formula	space group	system	theory	result	observed
lanthanum tantalate	No. 14	-	r²SCAN	volumetric mass density 8.02 g/cm³; ΔE vs. competing phases 48 meV per atom; cohesive energy 7.33 eV/atom	-
ordered Mg0.25Cd0.25Zn0.5Te	No. 121	carriers: both	HSE06	minimum vertical separation between the two lowest conduction bands near the CBM (HSE06, up to 5 eV) 0.96 eV; smallest principal hole effective mass (HSE06) 0.58 m0; HSE06 hole effective mass along the heaviest direction 0.60 m0; assured hole density-of-states effective mass (HSE06) 0.60 m0; p-type Fermi surface complexity factor calculated with the HSE06 hybrid functional 1.0; assured hole Fermi surface complexity factor (HSE06) 1.0	-
ThNiPb	P63mc	-	r²SCAN	net magnetic moment μ 0.00 Bohr magnetons per atom	-
BeB2O4	P-1	-	r²SCAN	enthalpy of formation -2.68 eV/atom	-
Ni5P2Pr(110) surface	No. 71	spin-restricted	r²SCAN	surface energy γ 1.50 J m-2	-
In3Te4	No. 166	-	optB86b-vdW	volumetric mass density 6.56 g/cm³; ΔE vs. competing phases -7 meV per atom; density of states at the Fermi energy 0.22 per eV per atom	-
N4Ta3Ti	No. 187	-	GGA-PBEsol	net magnetic moment μ 0.00 Bohr magnetons per atom	-
stibioclaudetite (AsO3Sb)	-	-	a fit to the RPA's screening (on r²SCAN's bands)	screening parameter μ 1.30 Å⁻¹	-
WC-type hafnium monosulfide	No. 187	-	r²SCAN	volumetric mass density 10.22 g/cm³; ΔE vs. competing phases -152 meV per atom; density of states at the Fermi energy 0.06 per eV per atom	-
Si3Tc5(010) surface	No. 55	-	r²SCAN	WF 4.38 eV	-
strontium metasilicate	No. 221	-	HSE06	calculated E_gap 4.85 eV	-
BaCrMoO6Sr	No. 216	-	r²SCAN	volumetric mass density 6.30 g/cm³; ΔE vs. competing phases 13 meV per atom; cohesive energy 5.75 eV/atom; density of states at the Fermi energy 0.22 per eV per atom	-
BaGe2Pt3	No. 191	-	r²SCAN	volume per atom 19.7 A^3/atom	-
Cs3SrSiS4I	C2/c	-	r²SCAN	lattice thermal conductivity along the a axis at 300 K from the Boltzmann transport equation with r2SCAN 0.17 W/m-K; component of the lattice thermal conductivity tensor along b at 300 K (DFT-r2SCAN, BTE) 0.24 W/m-K; lattice contribution to the c-axis thermal conductivity at 300 K from Boltzmann transport theory at the r2SCAN level 0.21 W/m-K; phonon mean free path at 50% cumulative lattice thermal conductivity at 300 K (BTE, r2SCAN) 0.9 nm; isotropic average of the lattice thermal conductivity tensor at 300 K without isotopic disorder (phonon Boltzmann equation, r2SCAN meta-GGA) 0.21 W/m-K; relative weight of four-phonon processes in the scattering of heat-conducting phonons at 300 K (r2SCAN Boltzmann transport) 23.7 %	-
YBeGe2	Cmcm	(001) surface	r²SCAN+rVV10	surface energy γ 0.71 J m-2	-
SSe2	No. 13	-	r²SCAN, without spin-orbit coupling, at 300 K	electron effective mass for density of states calculations 2.17 m0; density of states effective mass of holes m_dh 1.63 m0	-
As4CsNa2	No. 123	-	r²SCAN, from the optical spectrum	Drude plasma frequency 6.95 eV	-
BCTc8	No. 187	-	r²SCAN	R(58.4 nm) from TDDFT 38.3 %; R(30.4 nm) from TDDFT 0.61 %; TDDFT absorption depth at 58.4 nm 4.4 nm; TDDFT absorption depth at 30.4 nm 15.5 nm	-
germania(10-10) surface	No. 190	-	r²SCAN	surface energy γ 0.78 J m-2	-
HfMo6Nb5	No. 164	-	GGA-PBEsol	bulk modulus B 222 GPa	-
TiBeGe	P63/mmc	-	phonons alone in r²SCAN, at 300 K	r2SCAN electron mean free path at 300 K 15.6 nm	-
rock-salt PbTe	Fm-3m	no spin	r²SCAN+rVV10	volume per atom 34.2 A^3/atom	PbTe (Fm-3m): volume 33.90 Å³/atom (diffraction)
scandium tantalate(100) surface	No. 65	-	r²SCAN	VBM depth below vacuum 7.33 eV	-
In3Se4	No. 164	-	r²SCAN+rVV10	volumetric mass density 5.42 g/cm³; cohesive energy 3.27 eV/atom; density of states at the Fermi energy 0.464 per eV per atom	-